Calculated properties

Crystal; Symmetry; System; Theory; Calculated band gap [eV]; measured
Hf2Pt2AlBi; I-42d; -; hybrid DFT (HSE06); 1.2; -
NbNi4; Imma; (001) surface, d_slab = 6.1 Å; HSE12; 0.0; -
Sr2AgCuO4; P4/mmm; -; hybrid DFT (HSE06); 0.0; -
IrNiSe4; C2/m; -; r2SCAN+rVV10; 0.0; -
La3InSn3; C2/m; (001) surface, d_slab = 14.7 Å; DFT-PBEsol; 0.0; -
ErTiGe; -; (001)-oriented slab, ~8 Å thick, outermost Er replaced by La; PBEsol+DMFT; 0.0; -
Hf4GaSnN2; P-6m2; (11-20) surface, d_slab = 6.4 Å; hybrid DFT (HSE06); 0.0; -
Ga2TeSe; P63mc; -; GW (G0W0@r2SCAN); 1.6; GaTe0.5Se0.5 (alloy, monoclinic, C2/m): band gap 1.8 eV (nanostructure, photoluminescence)